| Formula | Space group | System | Functional | Result | measured |
|---|---|---|---|---|---|
| MgSc4B4ON2 | P-3m1, #164 | - | r²SCAN, harmonic | lowest Γ-point optical phonon frequency (r2SCAN, negative if imaginary) 45 cm^-1; r2SCAN maximum zone-center phonon frequency without the nonanalytic correction 801 cm^-1; r2SCAN frequency of the softest cell-doubling mode (imaginary shown as negative) 20 cm^-1; largest imaginary phonon frequency (r2SCAN, given as negative, 0 if none) 0 cm^-1; maximum phonon wavenumber at the r2SCAN level 801 cm^-1; mean phonon wavenumber at the r²SCAN level 430 cm^-1 | - |
| RuSc2Ge | F-43m, #216 | - | r²SCAN, harmonic | lowest Γ-point optical phonon frequency (r2SCAN, negative if imaginary) 113 cm^-1; r2SCAN maximum zone-center phonon frequency without the nonanalytic correction 281 cm^-1; r2SCAN frequency of the softest cell-doubling mode (imaginary shown as negative) 37 cm^-1; largest imaginary phonon frequency (r2SCAN, given as negative, 0 if none) 0 cm^-1; maximum phonon wavenumber at the r2SCAN level 319 cm^-1; mean phonon wavenumber at the r²SCAN level 175 cm^-1 | - |
| Ni4SiB | Pnma, #62 | - | r²SCAN, harmonic | lowest Γ-point optical phonon frequency (r2SCAN, negative if imaginary) 74 cm^-1; r2SCAN maximum zone-center phonon frequency without the nonanalytic correction 566 cm^-1; r2SCAN frequency of the softest cell-doubling mode (imaginary shown as negative) 41 cm^-1; largest imaginary phonon frequency (r2SCAN, given as negative, 0 if none) 0 cm^-1; maximum phonon wavenumber at the r2SCAN level 632 cm^-1; mean phonon wavenumber at the r²SCAN level 267 cm^-1 | - |
| cubic perovskite VCsF3 | - | - | harmonic phonons (r²SCAN, with PBEsol+U's Born charges) | lowest Γ-point optical phonon frequency (r2SCAN, negative if imaginary) 125 cm^-1; r2SCAN maximum zone-center phonon frequency without the nonanalytic correction 355 cm^-1; r2SCAN frequency of the softest cell-doubling mode (imaginary shown as negative) 77 cm^-1; largest imaginary phonon frequency (r2SCAN, given as negative, 0 if none) 0 cm^-1; maximum phonon wavenumber at the r2SCAN level 453 cm^-1; mean phonon wavenumber at the r²SCAN level 220 cm^-1 | - |
| LaAuO3 | Pbcm | element: Au | r²SCAN, harmonic | lowest Γ-point optical phonon frequency (r2SCAN, negative if imaginary) 55 cm^-1; r2SCAN maximum zone-center phonon frequency without the nonanalytic correction 664 cm^-1; r2SCAN frequency of the softest cell-doubling mode (imaginary shown as negative) 30 cm^-1; largest imaginary phonon frequency (r2SCAN, given as negative, 0 if none) 0 cm^-1; maximum phonon wavenumber at the r2SCAN level 682 cm^-1; mean phonon wavenumber at the r²SCAN level 307 cm^-1 | - |
| Y3RhO | Pnma | - | r²SCAN, harmonic | lowest Γ-point optical phonon frequency (r2SCAN, negative if imaginary) 47 cm^-1; r2SCAN maximum zone-center phonon frequency without the nonanalytic correction 346 cm^-1; r2SCAN frequency of the softest cell-doubling mode (imaginary shown as negative) 37 cm^-1; largest imaginary phonon frequency (r2SCAN, given as negative, 0 if none) 0 cm^-1; maximum phonon wavenumber at the r2SCAN level 346 cm^-1; mean phonon wavenumber at the r²SCAN level 164 cm^-1 | - |
| NiLi2Si | F-43m, #216 | - | r²SCAN, harmonic | lowest Γ-point optical phonon frequency (r2SCAN, negative if imaginary) 227 cm^-1; r2SCAN maximum zone-center phonon frequency without the nonanalytic correction 507 cm^-1; r2SCAN frequency of the softest cell-doubling mode (imaginary shown as negative) 131 cm^-1; largest imaginary phonon frequency (r2SCAN, given as negative, 0 if none) 0 cm^-1; maximum phonon wavenumber at the r2SCAN level 524 cm^-1; mean phonon wavenumber at the r²SCAN level 310 cm^-1 | - |
| PbMo4Re2Se2S6 | P-1 | element: Pb | r²SCAN, harmonic | lowest Γ-point optical phonon frequency (r2SCAN, negative if imaginary) -16 cm^-1; r2SCAN maximum zone-center phonon frequency without the nonanalytic correction 441 cm^-1; r2SCAN frequency of the softest cell-doubling mode (imaginary shown as negative) -15 cm^-1; largest imaginary phonon frequency (r2SCAN, given as negative, 0 if none) -16 cm^-1; maximum phonon wavenumber at the r2SCAN level 444 cm^-1 | - |
| BaGe4O9 | P321, #150 | - | r²SCAN, harmonic | lowest Γ-point optical phonon frequency (r2SCAN, negative if imaginary) 52 cm^-1; r2SCAN maximum zone-center phonon frequency without the nonanalytic correction 901 cm^-1; r2SCAN frequency of the softest cell-doubling mode (imaginary shown as negative) 38 cm^-1; largest imaginary phonon frequency (r2SCAN, given as negative, 0 if none) 0 cm^-1; maximum phonon wavenumber at the r2SCAN level 921 cm^-1; mean phonon wavenumber at the r²SCAN level 405 cm^-1 | - |
| CuAg3I4 | P-43m, #215 | element: Ag | r²SCAN+rVV10, harmonic | lowest Γ-point optical phonon frequency (r2SCAN, negative if imaginary) 19 cm^-1; r2SCAN maximum zone-center phonon frequency without the nonanalytic correction 136 cm^-1; r2SCAN frequency of the softest cell-doubling mode (imaginary shown as negative) 17 cm^-1; largest imaginary phonon frequency (r2SCAN, given as negative, 0 if none) 0 cm^-1; maximum phonon wavenumber at the r2SCAN level 141 cm^-1; mean phonon wavenumber at the r²SCAN level 83 cm^-1 | - |
| AuIn3Te5 | R3 | element: Au | r²SCAN+rVV10, harmonic | lowest Γ-point optical phonon frequency (r2SCAN, negative if imaginary) 23 cm^-1; r2SCAN maximum zone-center phonon frequency without the nonanalytic correction 187 cm^-1; r2SCAN frequency of the softest cell-doubling mode (imaginary shown as negative) 16 cm^-1; largest imaginary phonon frequency (r2SCAN, given as negative, 0 if none) 0 cm^-1; maximum phonon wavenumber at the r2SCAN level 189 cm^-1; mean phonon wavenumber at the r²SCAN level 100 cm^-1 | - |
| BaRbP | P-421m, #113 | element: Ba | r²SCAN+rVV10, harmonic | lowest Γ-point optical phonon frequency (r2SCAN, negative if imaginary) 20 cm^-1; r2SCAN maximum zone-center phonon frequency without the nonanalytic correction 218 cm^-1; r2SCAN frequency of the softest cell-doubling mode (imaginary shown as negative) 24 cm^-1; largest imaginary phonon frequency (r2SCAN, given as negative, 0 if none) 0 cm^-1; maximum phonon wavenumber at the r2SCAN level 234 cm^-1; mean phonon wavenumber at the r²SCAN level 102 cm^-1 | - |
| SiO2 | Ia-3d, #230 | - | r²SCAN, harmonic | lowest Γ-point optical phonon frequency (r2SCAN, negative if imaginary) 67 cm^-1; r2SCAN maximum zone-center phonon frequency without the nonanalytic correction 1219 cm^-1; r2SCAN frequency of the softest cell-doubling mode (imaginary shown as negative) 26 cm^-1; largest imaginary phonon frequency (r2SCAN, given as negative, 0 if none) 0 cm^-1; maximum phonon wavenumber at the r2SCAN level 1247 cm^-1; mean phonon wavenumber at the r²SCAN level 564 cm^-1 | SiO2 (P42/mnm): highest zone-centre phonon = 966.2 cm⁻¹ (Raman) |
| CuCo4Nb3Ti2Ge5 | I-4m2, #119 | - | r²SCAN, harmonic | lowest Γ-point optical phonon frequency (r2SCAN, negative if imaginary) 80 cm^-1; r2SCAN maximum zone-center phonon frequency without the nonanalytic correction 345 cm^-1; r2SCAN frequency of the softest cell-doubling mode (imaginary shown as negative) 40 cm^-1; largest imaginary phonon frequency (r2SCAN, given as negative, 0 if none) 0 cm^-1; maximum phonon wavenumber at the r2SCAN level 348 cm^-1; mean phonon wavenumber at the r²SCAN level 219 cm^-1 | - |
| Ni2FeMnB4 | Pmm2, #25 | - | r²SCAN, harmonic | lowest Γ-point optical phonon frequency (r2SCAN, negative if imaginary) 161 cm^-1; r2SCAN maximum zone-center phonon frequency without the nonanalytic correction 762 cm^-1; r2SCAN frequency of the softest cell-doubling mode (imaginary shown as negative) 101 cm^-1; largest imaginary phonon frequency (r2SCAN, given as negative, 0 if none) 0 cm^-1; maximum phonon wavenumber at the r2SCAN level 778 cm^-1; mean phonon wavenumber at the r²SCAN level 405 cm^-1 | - |
| LiPo4Te3 | Pm-3m, #221 | - | r²SCAN+rVV10, harmonic | lowest Γ-point optical phonon frequency (r2SCAN, negative if imaginary) 34 cm^-1; r2SCAN maximum zone-center phonon frequency without the nonanalytic correction 125 cm^-1; r2SCAN frequency of the softest cell-doubling mode (imaginary shown as negative) 22 cm^-1; largest imaginary phonon frequency (r2SCAN, given as negative, 0 if none) -76 cm^-1; maximum phonon wavenumber at the r2SCAN level 164 cm^-1 | - |